First-principles data

orthorhombic NbSbTi2 in Ama2, orthorhombic by LDA -> density of states within about 0.2 eV of the Fermi energy 1.461 states/eV per atom
trigonal calcium nitride in P-3m1, trigonal, +2.4% (10-10) biaxial strain by SOGGA -> E_strain 2.980 meV per atom, ⟨σ_∥⟩ (tension positive) 1.306 GPa
hexagonal B3Rh2 in P63/mmc, hexagonal by PET-OMat-S (machine-learned potential) -> V/N 9.7 A^3/atom
triclinic AuF5Sr in P-1, triclinic by evGW0@PBEsol -> computed E_gap 7.13 eV
monoclinic K2RbSc3Te6 in Cm, monoclinic by GGA-PBEsol -> compression modulus 33 GPa
monoclinic tungsten trioxide in P21/c, monoclinic, applied [001]–[010] shear of +3.6% by GGA-PBEsol (remark: without LO-TO splitting) -> highest phonon wavenumber at q = 0 (without LO–TO splitting) 1057 cm-1
orthorhombic Cr3MoW2 in Amm2, orthorhombic by r²SCAN -> density of states within about 0.2 eV of the Fermi energy 0.578 states/eV per atom
trigonal AgF6KZr in P312, trigonal, pressure: 5 GPa by SCAN+rVV10 -> computed min. direct gap 3.487 eV
orthorhombic cobalt diboride in Pmmn, orthorhombic by LDA (remark: doubtful: it includes the strain energy of another functional's geometry) -> E_f -0.18 eV per atom
orthorhombic B4NbTa2 in Immm, orthorhombic by RPA@r2SCAN -> E_f -0.83 eV per atom
tetragonal GaMgPt2 in I4/mmm, tetragonal by r²SCAN -> phonon-induced electrical resistivity parallel to the basal plane at 300 K 8.252 μΩ·cm, c-axis ρ_e-ph at 300 K 3.462 μΩ·cm, electron-phonon coupling constant λ 0.246, electron MFP at 300 K 25.84 nm
rhombohedral GeSbSe3 in R3m, rhombohedral by LDA -> density of states within about 0.2 eV of the Fermi energy 0.534 states/eV per atom
tetragonal MgPt5 in P4/mmm, tetragonal by r²SCAN -> V/N 15.3 A^3/atom
cubic Ir2Se4Zn in Fd-3m, cubic by r²SCAN -> E_f -0.48 eV per atom
CV2 in P-3m1, +1.2% uniaxial strain along [11-20] by GFN1-xTB (tight binding) -> E_strain 1.164 meV per atom, uniaxial stress (+ tensile, − compressive) 2.341 GPa
Mn4S3Se in Cm, on the lattice of Cd4S3Se by r²SCAN -> net magnetic moment μ 2.50 μB/atom
SrHfO3 in R-3, +2% biaxial strain in the (0001) plane, other dimensions held by HSE06 -> computed E_gap 5.96 eV [experimental value: unstrained SrHfO3 (cubic perovskite, Pm-3m): band gap = 6.1 eV]
monoclinic C2FeN2S2 in C2/m, monoclinic, +0.75% uniaxial strain parallel to [100] by r²SCAN (remark: not the ground state) -> largest single-site spin moment (m_max) 3.397 Bohr magnetons [experimental value: unstrained C2FeN2S2 (C2/m): ordered moment = 4.95 μB (for Fe, 10 K, neutron powder diffraction)]
rhombohedral silicon phosphide in R-3m, rhombohedral, -1% (0001) biaxial strain by r2SCAN+D3(BJ) -> computed min. direct gap 2.361 eV [experimental value: unstrained SiP (Cmc21): band gap = 1.71 eV]
cubic CoFeNbSi in F-43m, cubic by BEEF-vdW -> V/N 12.7 A^3/atom
cubic CaCoH6Li in F-43m, cubic by SCAN0 -> computed min. direct gap 6.092 eV
KAuTe in P63/mmc by r²SCAN -> V/N 31.4 A^3/atom [experimental value: volume = 30.36 Å³/atom (diffraction)]
tetragonal AgAu2W in P4/mmm, tetragonal by AM05 -> V/N 16.3 A^3/atom
orthorhombic SSeSi in Ima2, orthorhombic, +2% (010) biaxial strain by LDA (remark: doubtful: it relaxed to a cell whose proportions differ from the given one's by over 8%; without LO-TO splitting) -> highest phonon wavenumber at q = 0 (without LO–TO splitting) 569 cm-1
orthorhombic AgBiNa2 in Cmcm, orthorhombic by GGA-PBEsol -> compression modulus 24 GPa
monoclinic silver tetrachloroaurate in C2/c, monoclinic, (001)-plane biaxial strain: +2%, cell clamped out of plane by SOGGA11-X -> computed min. direct gap 3.889 eV
Al4P2AsSb in I-4 by GGA-PBEsol -> V/N 23.0 A^3/atom
gamma′-gallium selenide in R-3m, rhombohedral, pressure: 2 GPa by r2SCAN0 -> computed min. direct gap 2.574 eV [experimental value: GaSe (ε, P-6m2) at ambient pressure: smallest direct gap = 2.13 eV (single crystal, 4.2 K, magneto-optical absorption)]
cubic HfOZr3 in Pm-3m, cubic by r²SCAN -> E_f -1.21 eV per atom
monoclinic Ba2IN2 in C2/c, monoclinic, fixed Ba2N2Br cell by PET-OMat-S (machine-learned potential) -> softest optical mode frequency at q = 0 (negative if unstable) 58.59 cm-1
TiGeSi in P4/mmm, on the lattice of WGeSi by HSE06 -> density of states within about 0.2 eV of the Fermi energy 0.636 states/eV per atom
KSrBiBr6 in P312 by r²SCAN -> softest optical mode frequency at q = 0 (negative if unstable) 16.37 cm-1, average electronic part of the relative permittivity 3.124, polarization-averaged long-wavelength refractive index 1.768, birefringence Δn (n_e − n_o) -0.079